compound & space group & case & theory & result & observed \\
\hline
Ba₁₉In₉N₉ & C2/m, No. 12 & - & HSE06 & calculated electronic band gap 0.0 eV & - \\
Nb6RhPd & Pm-3 & (312) surface & r²SCAN & γ_surf 2.6 J/m² & - \\
MnP-type AsFe & Pnma, No. 62 & - & r²SCAN & incompressibility 95 GPa & bulk modulus 113.5 GPa (orthorhombic MnP-type, powder, 300 K, x-ray diffraction in diamond anvil cell) \\
CaMo₂O₄ & I-4m2, No. 119 & - & HSE06 & formation enthalpy -2.1 eV atom⁻¹ & - \\
MnO₄Ti₂ & I4₁/a, No. 88 & - & r2SCAN+U & calculated electronic band gap 0.8 eV & - \\
gamma′-GaNi₃ & - & - & r²SCAN & formation enthalpy -0.3 eV atom⁻¹ & - \\
NaTl3S2 & Pmc21 & - & r2SCAN+rVV10 & magnetization M 0.0 μ_B/atom & - \\
V5Si3N & P63/mcm & (0001) surface & r²SCAN & γ_surf 2.5 J/m² & - \\
ordered MgTe₀.₅Se₀.₅ & R3m, No. 160 & Agᵢ & r2SCAN+rVV10, against HSE06's band edges & depth of the donor charge transition level from the CBM 0.19 eV; acceptor transition level relative to the valence band maximum 2.56 eV; ionization energy of the deepest defect level, measured from the nearer band edge 0.19 eV & - \\
Ca₂₄Hf₃O₃₂Ru & Pm-3m, No. 221 & - & PBE0 & theoretical density 4.07 g cm⁻³; ΔE vs. competing phases -1 meV per atom & - \\
As₃Ti₅ & Pnma, No. 62 & - & r²SCAN & formation enthalpy -1.0 eV atom⁻¹ & - \\
alpha-ZrNI & Pmmn & - & the RPA on parting layers (on PBEsol's orbitals, with r2SCAN+D4's spacing and relaxation) & RPA exfoliation energy 11.7 meV/Å^2 & - \\
YSc3O6 & Ia-3 & Cr on Sc's site & r2SCAN, against HSE06's band edges & depth of the donor charge transition level from the CBM 3.35 eV; acceptor transition level relative to the valence band maximum 4.27 eV; ionization energy of the deepest defect level, measured from the nearer band edge 2.06 eV & - \\
La4Cu3Si & Pm & (100) surface & r²SCAN & γ_surf 1.0 J/m² & - \\
Ge₃La₄ & I-43d, No. 220 & - & r²SCAN & incompressibility 52 GPa & - \\
CFO₂Rb & P2₁/m, No. 11 & - & r²SCAN & magnetization M 0.0 μ_B/atom & - \\
BaLa2Ta2N6 & I4/mmm & (101) surface & r²SCAN & γ_surf 1.1 J/m² & - \\
CaInPt & Pnma, No. 62 & - & r2SCAN+rVV10 & mean atomic volume 22 A^3/atom & volume 22.16 Å³/atom (diffraction) \\
Ba3SnN & P4/mmm & - & r²SCAN & mean atomic volume 34 A^3/atom & - \\
PbCuAsO4 & P-1 & - & HSE06 & calculated direct band gap 3.41 eV; bandgap calculated with spin–orbit coupling (SOC) 3.07 eV & - \\
CuK₂Se₄Ta & Fddd, No. 70 & (013) surface & r²SCAN & γ_surf 0.2 J/m² & - \\
MnMo₁₁O₄₈W₁₂ & Cmmm, No. 65 & - & r2SCAN+U & formation enthalpy -2.1 eV atom⁻¹ & - \\
monoclinic Nb₁₂O₃₃W & - & - & r²SCAN & magnetization M 0.0 μ_B/atom & - \\
FeB-type HfSi & Pnma, No. 62 & - & a learned potential, Reuss's bound at 300 K, on a structure that the potential relaxed and DFT didn't & bulk modulus in the Reuss approximation at 300 K computed with a machine-learned force field 153.7 GPa & - \\